Calculated properties

crystal, symmetry, system, functional, bulk modulus [GPa], experiment
LaB3O6, P63, no spin, PBE, 124, -
Al2IrThSi, I4mm, -, r2SCAN, 125, -
MgTi2SnO6, R-3, -, r2SCAN, 42, -
nickel orthotellurate, R-3, -, r2SCAN, 188, -
orthorhombic MnNiGe, Pnma, -, r2SCAN, 119, -
Li2Rh2Be15, P-6m2, -, PBE, 118, -
InEu2Li, Fm-3m, -, r2SCAN, 27, -
HgBi2Se4, C2/m, -, r2SCAN+rVV10, 33, -
Ba2RhIrN2, I4/mmm, -, r2SCAN+rVV10, 94, -
PtCsO2, C2/m, -, r2SCAN, 31, -
Al7Ni9, Pm-3m, without spin polarization, PBE, 165, -
BeCu3PtGd, P-6m2, -, r2SCAN, 135, -
rock-salt MgS, Fm-3m, -, r2SCAN, 80, bulk modulus 78.9 GPa
Ga7Li2, R3m, -, r2SCAN, 55, -
RuReV2, Fm-3m, -, r2SCAN, 278, -
calcite-type vanadium borate, -, -, PBE, 188, -
BeRhOsSi, I4/mmm, -, r2SCAN, 271, -
AlTlSi2S6, I4/mcm, -, r2SCAN+rVV10, 22, -
sodium sulphate, I-42d, -, PBE, 35, "Na2SO4 (thenardite, Fddd): bulk modulus 43.4 GPa (single crystal, 298 K, adiabatic)"
Be7B11, C222, -, PBE, 206, -
lithium carbonate, Cc, -, r2SCAN, 36, "Li2CO3 (C2/c): bulk modulus 31.5 GPa (powder, high-pressure neutron diffraction)"
Ta7LaN2, P4/mmm, -, r2SCAN, 170, -
PtRhV, Cmmm, -, r2SCAN, 243, -
TmNi2B2, C2/c, -, PBE, 164, -
Cu2BaP4, I4/mmm, -, PBE, 78, -
IrMnBa2O6, Fm-3m, -, r2SCAN+U, 132, -
cubic elpasolite YKCs2F6, -, -, r2SCAN, 34, -
MnBaSiTe4, I-4, -, r2SCAN+rVV10, 25, -
Li2PtAl, F-43m, -, r2SCAN, 92, -
LaSr2SiCl3, P4/mmm, -, r2SCAN, 37, -
TaTiNaO5, P21/m, -, r2SCAN, 65, -
MnBeB, Pnma, -, r2SCAN, 188, -